Calculated properties

We ran DFT-r2SCAN on Cr5Ge in R-3m and found that its maximum local magnetic moment is 2.93 Bohr magnetons, its saturation magnetisation μ_0M_s is 0.00 T and its magnitude of the spin polarization at the Fermi level is 0.00 %. When Ca3MnGe4As2 in P-3m1 is calculated with DFT-r2SCAN, the maximum local magnetic moment is 3.89 Bohr magnetons, the saturation magnetisation μ_0M_s is 0.00 T, the magnitude of the spin polarization at the Fermi level is 0.00 % and the E(lowest non-FM order) − E(FM) is -329 meV per magnetic atom. We ran r2SCANh on Fe3ScO6 in C2/c and found that its maximum local magnetic moment is 3.93 Bohr magnetons, its saturation magnetisation μ_0M_s is 0.00 T and its E(lowest non-FM order) − E(FM) is -245 meV per magnetic atom. When MnCo2CuInSi in P4/nmm is calculated with DFT-r2SCAN (remark: the magnetic order is undecided), the maximum local magnetic moment is 3.67 Bohr magnetons, the saturation magnetisation μ_0M_s is 0.89 T, the magnitude of the spin polarization at the Fermi level is 16 % and the E(lowest non-FM order) − E(FM) is 0.0 meV per magnetic atom. When Fe3CoSb4 in P-3m1 is calculated with DFT-r2SCAN, the maximum local magnetic moment is 2.60 Bohr magnetons, the saturation magnetisation μ_0M_s is 0.00 T, the magnitude of the spin polarization at the Fermi level is 0.00 % and the E(lowest non-FM order) − E(FM) is -32 meV per magnetic atom. We ran DFT-r2SCAN on Ti5CoC5 in P4/nmm (remark: the magnetic order is undecided) and found that its maximum local magnetic moment is 1.96 Bohr magnetons, its saturation magnetisation μ_0M_s is 0.20 T, its magnitude of the spin polarization at the Fermi level is 15 % and its E(lowest non-FM order) − E(FM) is 3.2 meV per magnetic atom. We ran DFT-HSE06 on NaRuO3 in R-3 and found that its maximum local magnetic moment is 1.55 Bohr magnetons, its saturation magnetisation μ_0M_s is 0.00 T and its E(lowest non-FM order) − E(FM) is -135 meV per magnetic atom. When V(AsO4)F in P212121 is calculated with r2SCAN+U+rVV10, the maximum local magnetic moment is 0.80 Bohr magnetons and the E(lowest non-FM order) − E(FM) is 2 meV per magnetic atom. When Ba2CuO3 in Immm is calculated with r2SCAN+U, the maximum local magnetic moment is 0.50 Bohr magnetons and the saturation magnetisation μ_0M_s is 0.00 T. We ran DFT-r2SCAN on Mg3Fe9O15N in R3m and found that its maximum local magnetic moment is 3.90 Bohr magnetons, its saturation magnetisation μ_0M_s is 0.98 T and its E(lowest non-FM order) − E(FM) is -256 meV per magnetic atom. When Ge2TcO6 in Pbcn is calculated with DFT-r2SCAN, the maximum local magnetic moment is 1.60 Bohr magnetons, the saturation magnetisation μ_0M_s is 0.00 T and the E(lowest non-FM order) − E(FM) is -118 meV per magnetic atom. We ran r2SCAN+U on CaFeScO4 in P21/m and found that its maximum local magnetic moment is 4.00 Bohr magnetons, its saturation magnetisation μ_0M_s is 0.00 T and its E(lowest non-FM order) − E(FM) is -52 meV per magnetic atom. We ran r2SCAN+rVV10 on VSCl in F-43m (remark: the magnetic order is undecided) and found that its maximum local magnetic moment is 1.47 Bohr magnetons and its saturation magnetisation μ_0M_s is 0.00 T. We ran DFT-r2SCAN on Ca2YFe6As6 in I4/mmm and found that its maximum local magnetic moment is 2.79 Bohr magnetons, its saturation magnetisation μ_0M_s is 0.00 T, its magnitude of the spin polarization at the Fermi level is 0.00 % and its E(lowest non-FM order) − E(FM) is -79 meV per magnetic atom. When La4Fe6O15 in Cm is calculated with DFT-r2SCAN, the maximum local magnetic moment is 3.66 Bohr magnetons and the E(lowest non-FM order) − E(FM) is -205 meV per magnetic atom. We ran r2SCAN+rVV10 on MoTcBr7 in P21/m and found that its maximum local magnetic moment is 1.98 Bohr magnetons and its saturation magnetisation μ_0M_s is 0.00 T. When Rb2NiO3 in Cmcm is calculated with DFT-r2SCAN, the maximum local magnetic moment is 1.79 Bohr magnetons, the saturation magnetisation μ_0M_s is 0.00 T and the E(lowest non-FM order) − E(FM) is -275 meV per magnetic atom. When α-Cu2V2O7 is calculated with r2SCAN+U, the maximum local magnetic moment is 0.65 Bohr magnetons, the saturation magnetisation μ_0M_s is 0.00 T and the E(lowest non-FM order) − E(FM) is -9 meV per magnetic atom. When it is measured, the ordered moment is 0.84 μB (for Cu, 5 K, neutron powder diffraction). When LaY2Fe4Rh2GeSi5 in Cmcm is calculated with DFT-r2SCAN, the maximum local magnetic moment is 2.71 Bohr magnetons, the saturation magnetisation μ_0M_s is 0.49 T, the magnitude of the spin polarization at the Fermi level is 25 % and the E(lowest non-FM order) − E(FM) is 5.3 meV per magnetic atom. We ran DFT-r2SCAN on Hf5Fe2Cu in Cm (remark: the magnetic order is undecided) and found that its maximum local magnetic moment is 2.59 Bohr magnetons, its saturation magnetisation μ_0M_s is 0.27 T, its magnitude of the spin polarization at the Fermi level is 4 % and its E(lowest non-FM order) − E(FM) is 0.0 meV per magnetic atom. When NaV3O6 in P63/m is calculated with DFT-r2SCAN, the maximum local magnetic moment is 1.11 Bohr magnetons, the saturation magnetisation μ_0M_s is 0.44 T, the magnitude of the spin polarization at the Fermi level is 100 % and the E(lowest non-FM order) − E(FM) is 46 meV per magnetic atom. When Ba2CaMnSe4 in Pnma is calculated with DFT-r2SCAN, the maximum local magnetic moment is 4.23 Bohr magnetons, the saturation magnetisation μ_0M_s is 0.00 T and the E(lowest non-FM order) − E(FM) is -26 meV per magnetic atom. When Cu2V6O15 in C2/m is calculated with DFT-r2SCAN (remark: the magnetic order is undecided), the maximum local magnetic moment is 0.36 Bohr magnetons, the saturation magnetisation μ_0M_s is 0.09 T, the magnitude of the spin polarization at the Fermi level is 100 % and the E(lowest non-FM order) − E(FM) is 0.0 meV per magnetic atom. We ran DFT-r2SCAN on La3OsO7 in Cmcm and found that its maximum local magnetic moment is 1.36 Bohr magnetons, its saturation magnetisation μ_0M_s is 0.00 T and its E(lowest non-FM order) − E(FM) is -62.6 meV per magnetic atom. Experimentally, La3OsO7 (Cmcm) has an ordered moment of 1.7 μB (for Os, at 5 K, by neutron diffraction, on a powder).